Computed values

Task: estimate the HSE06 result for In3VO7 (R3m).
Answer: theoretical band gap 4.27 eV

Q: What does rMS-RPBEl give for Pd2In3 (P6_3/mmc)?
A: The formation energy is -0.37 eV per atom.
Experiment gives Pd2In3 (P-3m1) a formation enthalpy of -285 kJ/mol (at 300 K, by direct drop calorimetry).

Q: What does HSE06 give for Y2PdMn3Ga4 (P-4m2)?
A: The formation energy is -0.47 eV per atom.

Q: What does LDA give for MgGa2Se4 (R3m)?
A: The theoretical band gap is 0.00 eV.
Measurements on MgGa2Se4 (defect chalcopyrite-like, tetragonal, I-4) find a band gap of 2.96 eV (powder, 300 K, UV-Vis-NIR diffuse reflectance).

Q: What does rVV10 give for C12H4N2O2 (P-1)?
A: The volume is 10.8 Å³ per atom.

Task: estimate the vdW-DF result for MgNbRuAl (F-43m).
Answer: bulk modulus 143 GPa

Q: What does HSE06 give for Lu4InGaN2 (P-6m2) (remark: without LO-TO splitting)?
A: The highest zone-center phonon frequency is 416 cm⁻¹.

Task: estimate the PBEsol+D4 result for CmS2 (P21/m).
Answer: net magnetic moment 0.00 μB per atom

Task: estimate the vdW-DF-cx result for CdCoF5 (Immm) (+2.4% shear, axes [010] and [001]).
Answer: density of states within about 0.2 eV of the Fermi level 0.754 states/eV per atom, spin polarisation near the Fermi level -74.37 % and largest spin moment on one atom 2.770 μB

Q: What does r2SCAN give for Mg3ZnPb2S4Se2 (P1) ((001) biaxial strain, ε = -1.5%)?
A: The mean electron effective mass is 0.62 electron masses.

Q: What does PET-MAD-S 1.6+D3(BJ) (machine-learned potential) give for HgMg3S3Te (P3m1)?
A: The elastic constant C44 is 14.77 GPa, the Poisson's ratio (Hill average) is 0.355, the longitudinal speed of sound in a polycrystal is 4.265 km/s, the transverse speed of sound in a polycrystal is 2.022 km/s and the elastic Debye temperature is 229.8 K.

Q: What does HLE17 give for B2Al5P7 (R3m)?
A: The theoretical band gap is 1.50 eV.

Task: estimate the PBEsol result for CuAl6 (I4/mmm).
Answer: volume 15.3 Å³ per atom

Q: What does r2SCAN-L give for Ni3GeS4 (Fmm2)?
A: The theoretical band gap is 0.00 eV.

Task: estimate the r2SCAN+rVV10 result for Ba2LaAcO4I2 (Amm2).
Answer: formation energy -3.20 eV per atom

Task: estimate the HSEsol result for Co2Ag3Al3 (P4/mmm) (P = 2.5 GPa).
Answer: net magnetic moment 0.34 μB per atom

Task: estimate the MS2 result for ZnSiP2 (Pna2_1).
Answer: onset of strong absorption (10 per μm) 3.004 eV, reflectance at 589 nm 29.70 %, refractive index at 589 nm 3.395, extinction coefficient at 589 nm 0.000, refractive index at 193 nm 1.763 and extinction coefficient at 193 nm 2.691
When ZnSiP2 (I-42d) is measured, the refractive index is 3.31 (at 600 nm, in the basal plane, 300 K).

Task: estimate the TPSS result for Mg4Sn3GeSb8 (P1).
Answer: hole mass (harmonic mean over directions) 0.151 m_e

Task: estimate the HSE06+D3(BJ) result for CH7N7O4 (Pc) ((001) biaxial strain, ε = +2.4%) (remark: doubtful).
Answer: mean electron effective mass 7.12 electron masses

Task: estimate the PBEsol result for Fe2Pt3Ni2 (Cm) ((010) biaxial strain, ε = -1%).
Answer: volume 12.7 Å³ per atom

Task: estimate the HSE06+D3(BJ) result for C5H5I3GaN (P2_1/c).
Answer: theoretical band gap 4.00 eV

Q: What does PET-OMAD-S+D3(BJ) (machine-learned potential) give for ZnGaAlSe2TeS (P1)?
A: The formation energy is -0.63 eV per atom.

Q: What does PBEsol give for Na2H4InO4Br (P4/nmm) (keeping the Na2H4InO4Cl lattice)?
A: The mean electron effective mass is 0.40 electron masses.

Q: What does PBEsol give for In2Al2SeS3 (Cm) (ordering with Cm symmetry, 40% of pairs unlike)?
A: The density of states within about 0.4 eV of the Fermi level is 0.075 states/eV per atom.

Q: What does MACE-MPA-0 (machine-learned potential) give for LiIr2AgO6 (R3) (+1% uniaxial strain along [11-20])?
A: The volume is 11.0 Å³ per atom.

Q: What does PBEsol give for La4As2SbBi (P2/m) (-1.2% uniaxial strain along [100])?
A: The density of states within about 0.2 eV of the Fermi level is 0.165 states/eV per atom, the energy relative to the unstrained cell is 0.966 meV/atom and the uniaxial stress, positive in tension is -0.792 GPa.

Task: estimate the r2SCAN+D3(BJ) result for C14H12Ag2F6N4O4 (P-1).
Answer: formation energy -0.59 eV per atom

Q: What does vdW-DF3-opt1 give for PbLi4P2 (Cmmm) (remark: doubtful: it includes the strain energy of another functional's geometry)?
A: The formation energy is -0.29 eV per atom.

Task: estimate the SOGGA11 result for Mn2Pd3Au3 (Pmmm).
Answer: formation energy -0.29 eV per atom

Task: estimate the HSE06 result for Ca3Al2O6 (I4/mmm).
Answer: formation energy -3.06 eV per atom
Measurements on Ca3Al2O6 (Pa-3) find a formation enthalpy of -3600 kJ/mol (298 K).

Q: What does BEEF-vdW give for ordered YTe0.5S0.5 (R3m)?
A: The theoretical band gap is 0.00 eV.

Q: What does HSE06 give for Pt7Ni (Fm-3m) (ε_[111] = -1%, uniaxial)?
A: The theoretical band gap is 0.00 eV.